Simulation summary

PdPb2 in I4/mcm (under 0.5 GPa) was studied in PBEsol, where its a-axis lattice constant equals 6.863 Å, its c-axis length equals 5.805 Å, its density ρ equals 12.65 g cm⁻³, its ⟨d_NN⟩ equals 2.936 Å, its minimum first-shell distance around Pd equals 2.902 Å and its distance from Pd to its farthest first-shell neighbor equals 2.952 Å. Experiment gives PdPb2 (I4/mcm) at ambient pressure a = 6.859, c = 5.838 Å. Within vdW-DF-C09, GaBP2 in P3m1 is found to have an electron band mass of 0.31 m_e. BaSrZrSnO6 in F-43m ((001) in-plane biaxial strain of -0.8%) was studied in HSE06@PBE, where its calculated energy band gap equals 6.3 eV. Within r2SCAN, HfGeO4 in P-42_1m is found to have a calculated energy band gap of 3.3 eV. Au2O3 in Fdd2 (under 4 GPa) was studied in PBEsol, where its a-axis lattice constant equals 10.46 Å, its b equals 12.77 Å, its c-axis length equals 3.773 Å, its density ρ equals 11.65 g cm⁻³, its ⟨d_NN⟩ equals 1.973 Å and its minimum first-shell distance around O equals 1.955 Å. As measured, Au2O3 (Fdd2) has a = 10.52, b = 12.827, c = 3.838 Å (diffraction, on the paper's own axes). As measured, Au2O3 (Fdd2) at ambient pressure has a density of 10.61 g/cm³. CaNiZnF6 in P-31c was studied in r2SCAN, where its max. atomic spin moment m_s equals 1.770 μ_B. In2O in Pn-3m was studied in MACE-MPA-0 (machine-learned potential), where its elastic modulus C11 equals 40.23 GPa, its elastic modulus C12 equals 35.55 GPa and its elastic modulus C44 equals -5.21 GPa. MnFe2Co4Ni5 in Pmm2 was studied in MACE-MPA-0 (machine-learned potential), where its ΔE_f equals 0.0 eV atom⁻¹.